Calculated properties

ordered In0.2Al0.8P0.8As0.2 (R3m) / PBEsol (remark: doubtful: the differences between the cells may be largely numerical noise or rounding) / κL along the c axis at 300 K: 14.17 W/(m·K)
BaFMgSb (P4/nmm) / r2SCAN (remark: doubtful) / κL along the c axis at 300 K: 2.624 W/(m·K)
KBaSeCl (P4/mmm) / PBEsol (remark: doubtful: two programs disagree under PBEsol) / κL along the c axis at 300 K: 2.724 W/(m·K)
CdZn3Se3Te (P3m1) / r2SCAN (remark: doubtful) / κL along the c axis at 300 K: 5.453 W/(m·K)
ordered In0.8Ga0.2Sb (R3m) / PBEsol (remark: doubtful: two programs disagree under PBEsol) / κL along the c axis at 300 K: 8.568 W/(m·K)
berndtite (S2Sn) (P-3m1), at 1.5 GPa / rev-vdW-DF2 (remark: doubtful: two programs disagree under rev-vdW-DF2) / κL along the c axis at 300 K: 3.106 W/(m·K) [expt.: S2Sn (P-3m1): thermal conductivity 3.45 W/(m K) (nanostructure, 16 nm, in the basal plane, 295 K, microfabricated thermoelectric measurement platform)]
Al2CO (R-3m), at 6 GPa / PBEsol (remark: doubtful) / κL along the c axis at 300 K: 19.13 W/(m·K)
MgHgSe2 (I-42d) / PBEsol (remark: doubtful) / κL along the c axis at 300 K: 1.101 W/(m·K)